Simulation summary

compound  symmetry  system  experiment  theory  cell volume per atom [A^3/atom]
Ga$_{5}$P$_{2}$As$_{3}$  #119  -  -  DFT (PBEsol)  21.6
AgAuCaGe$_{2}$  #119  -  -  r2SCAN+rVV10  20.0
Al  -  uniaxial [111] strain of -3.6%  unstrained Al (Fm-3m): volume 16.60 Å³/atom (diffraction)  HSE06 hybrid DFT  16.1
MgTe  #160  (0001) plane strained biaxially by +0.5%  unstrained MgTe (P63mc): volume 32.42 Å³/atom (diffraction)  PBEsol+D3(BJ)  32.3
GaAlAs2  R3m  -  -  HSE06 hybrid DFT  22.9
Al$_{2}$CaB$_{2}$O$_{7}$  #155  2 GPa  -  MACE-MPA-0 (machine-learned potential)  13.2
InAgZn$_{2}$Te$_{4}$  #121  -  -  PET-MAD-S 1.6+D3(BJ) (machine-learned potential)  30.6
Pd2AgZn  Fm-3m  -  -  GAM  16.3
BeHgZnSe3  Imm2  -  -  PET-OMat-S (machine-learned potential)  23.5
Fe$_{2}$MgSiP  #107  -  -  r2SCAN meta-GGA  13.2
TlK$_{2}$AsF$_{6}$  #146  -  -  DFT-LDA  17.3
AuRb$_{4}$I$_{3}$  #65  -  -  DFT (PBEsol)  46.7